Calculated properties

orthorhombic K₂NaB₃F₁₂ (P2₁2₁2₁, No. 19) by r2SCAN -> electronic permittivity 1.68
rhombohedral thallium tantalum fluoride (TlTaF₆) (R3̄, No. 148) by HSE06 -> electronic permittivity 2.24, lowest optical vibration at Γ 27 cm⁻¹, highest vibration at Γ, with the longitudinal shift 693 cm⁻¹
trigonal magnesium beryllium phosphide (MgBe₂P₂) (P3̄m1, No. 164) by r2SCAN -> electronic permittivity 8.63, lowest optical vibration at Γ 171 cm⁻¹, highest vibration at Γ, with the longitudinal shift 571 cm⁻¹, lowest polar vibration 203 cm⁻¹, static birefringence 0.25
rhombohedral thallium lanthanum telluride (TlLaTe₂) (R3̄m, No. 166) by r2SCAN -> electronic permittivity 8.37
hexagonal tellurium dioxide (P6₂, No. 171) by HSE06 -> electronic permittivity 3.96, lowest optical vibration at Γ 65 cm⁻¹, highest vibration at Γ, with the longitudinal shift 780 cm⁻¹; vs observed: TeO2 (alpha, tetragonal paratellurite, P41212): electronic permittivity = 5.38 (single crystal, along c, 300 K, FT-IR reflectance)
BaHf2GeS6 (Pmc21) by r2SCAN -> electronic permittivity 6.53, lowest optical vibration at Γ 31 cm⁻¹, highest vibration at Γ, with the longitudinal shift 352 cm⁻¹, mean frequency of the polar vibrations 116 cm⁻¹
monoclinic NbO₃CN (Pc, No. 7) by r2SCAN -> electronic permittivity 3.87, lowest optical vibration 38 cm⁻¹, highest vibration at Γ, with the longitudinal shift 2388 cm⁻¹, total width of the hyperbolic ranges 708 cm⁻¹
monoclinic bismuth gold oxide (BiAuO₂) (P2₁/m, No. 11) by r2SCAN -> electronic permittivity 6.70, lowest optical vibration at Γ 57 cm⁻¹, highest vibration at Γ, with the longitudinal shift 648 cm⁻¹, mean frequency of the polar vibrations 73 cm⁻¹
rhombohedral BaHSBr (R3m, No. 160) by r2SCAN -> electronic permittivity 3.08
rhombohedral scandium oxide (R3̄c, No. 167) by r2SCAN -> electronic permittivity 4.39, lowest optical vibration at Γ 209 cm⁻¹, highest vibration at Γ, with the longitudinal shift 729 cm⁻¹; vs observed: Sc2O3 (Ia-3): electronic permittivity = 3.96 (square of refractive index)
monoclinic Cd₂At₂I₂O₁₂ (P2₁, No. 4) by r2SCAN -> electronic permittivity 4.58
monoclinic terbium bismuth niobium oxide (TbBiNb₂O₈) (P2, No. 3) by r2SCAN -> electronic permittivity 5.44, lowest optical vibration at Γ 86 cm⁻¹, highest vibration at Γ, with the longitudinal shift 811 cm⁻¹, mean frequency of the polar vibrations 130 cm⁻¹